At the r²SCAN+D4 level, Pt2TeSeS2 in Pmc2_1 shows an interlayer sliding barrier of 2.96 meV/Å². According to HSE06, K2HgCl2F2 in I4/mmm has a computed energy band gap of 3.58 eV. At the HSE with exact exchange tuned to Koopmans' condition for each design level, a hole in MgO at strains of +0.2% and +2% shows a self-trapping energy of 0.366 eV, an activation barrier for site-to-site hopping of 0.130 eV, an optical depth of the localised level of 1.78 eV and a residual energy after hole removal of 0.000 eV. According to PBE, antiperovskite La3InC has a total magnetic moment per atom of 0.00 Bohr magnetons per atom. According to r2SCAN, Pt5Ga in P6_3/mcm has a total magnetic moment per atom of 0.00 Bohr magnetons per atom. At the r²SCAN+rVV10 level, RhOF(001) in Pmmn shows a semilocal ionization energy of 7.04 eV and an electron affinity χ from a semilocal functional of 6.49 eV. According to r2SCAN, zinc hexafluorostannate (ZnSnF6) in R-3 has a mean atomic volume of 13.3 A^3/atom. In experiments on it, the volume is 13.55 Å³/atom (diffraction). According to r2SCAN, WReB6 in R3m has a ΔE_f of -0.19 eV per atom. According to r2SCAN, RbMoO2(AsO4) in Fddd has a mean atomic volume of 16.1 A^3/atom. According to VASP (PBEsol, Makov-Payne), threefold-coordinated oxygen vacancy adjacent to Sn and La in polar HfO2 at Δμ(O) = −2 eV has a thermal depth of the first trapped electron of 2.67 eV, a vertical trap depth of the first electron of 3.81 eV and a BE of 0.838 eV. According to PBE, VW(110) in P4/nmm has a γ_surf of 2.89 J/m^2. According to HSE06, PbFCl-type lanthanum sulfofluoride has a computed energy band gap of 2.39 eV. Experiment gives it a band gap of 2.71 eV (powder, diffuse reflectance). At the r2SCAN level, caesium pentafluorotellurate(IV) (CsTeF5) in Pnma shows a ΔE_f of -2.56 eV per atom. At the VASP (rev-vdW-DF2) level, SiO2 (ATO, 322 K, 1.6 bar) (20% Xe, balance Kr) shows a sorption selectivity of 20.9. At the r²SCAN+rVV10 level, PtCu3(111) in Pm-3m shows an E_vac − E_F of 5.07 eV. According to HSE06, LaBiO2Se in I4mm has a computed E_g (direct) of 2.38 eV.